Compound, Symmetry, Case, Theory, Remark, Calculated VBM–CBM gap [eV], measured
Ti4MnCr, Cmme, 2 + 2 superlattice, r2SCAN+SOC, -, 0.0, -
HfTaO₄, P2/m, -, rev-vdW-DF2, -, 0.0, -
Cs2PdSb2, Cmcm, -, r²SCAN, -, 1.0, -
HfCoB3, Cmcm, -, PBEsol+DMFT, -, 0.0, -
Sn₃SSeTe, Imm2, -, r²SCAN, -, 0.0, -
WC-type TaC, -, -, PBEsol, -, 0.0, -
Zr₂Ti₂Mn₃Rh, P4mm, 2 + 2 superlattice, r²SCAN, doubtful, 0.0, -
Ca₄Cu₃Ag₃Ga₂, R-3m, 1 + 1 superlattice, LDA, -, 0.0, -
Cr2Rh, Fd-3m, -, HSE06, -, 0.0, -
In₂NbVO₈, Amm2, 1 + 1 superlattice, HSE06, -, 4.8, -
CsGdSe₂, R-3m, -, HSE12s, -, 2.3, -
Ga2S2Te, I41md, -, HSE06, -, 3.1, -
Ni₄SnBiSb₂, Pmm2, 1 + 1 superlattice, PBEsol, -, 0.0, -
Ti₆SnPb, P-3, 3 + 3 superlattice, PBEsol, -, 0.0, -
α-VIr, Cmmm, -, rev-vdW-DF2, -, 0.0, -
rocksalt MnO, Fm-3m, -, PBEsol, not the ground state, 0.0, band gap 3.6 eV
LaCoInGaBi, Pmm2, 2 + 2 superlattice, HSE06, -, 0.0, -
TaMoRu₂Si₂, Pmm2, 1 + 1 superlattice, TPSS, -, 0.0, -
PdPbS, Pca2₁, -, rMS-RPBEl, -, 0.0, -
LuScMn₂Ru₂Si₂Ge₂, P2, 2 + 2 superlattice, HSE06, -, 0.0, -
FeCl2, -, "sheet, two layers, parallel, Cl over a deeper Cl", rev-vdW-DF2, -, 0.0, -
Bi₂O₃, P-3m1, -, PBEsol, -, 1.0, Bi2O3 (phase not stated): band gap 2.8 eV (n-type)
ordered Cd₀.₅Hg₀.₅Se, R-3m, -, LDA, -, 0.0, -
In₄Sb, P-3m1, -, HSE06, -, 0.0, -
Pt₃Cu₂, R-3m, -, HISS, -, 0.0, -
scheelite CaWO₄, -, -, SCAN, -, 4.4, -
GdTi2Ir2, I4/mmm, -, HSE06, -, 0.0, -
Mo₂RhCu₅, Amm2, -, HSE06, -, 0.0, -
MnCoZn₂, P4/mmm, -, HSEsol, -, 0.0, -
HgSnSe, Cmme, -, HSE06, -, 0.0, -
AgInS₂, R-3m, -, LDA, -, 0.0, "AgInS2 (chalcopyrite, I-42d): band gap 1.9 eV (298 K, low-temperature form)"
SnSb, Pmna, 4 + 4 superlattice, r²SCAN, -, 0.0, "SnSb (phase not stated): band gap 0 eV (a metal, no gap)"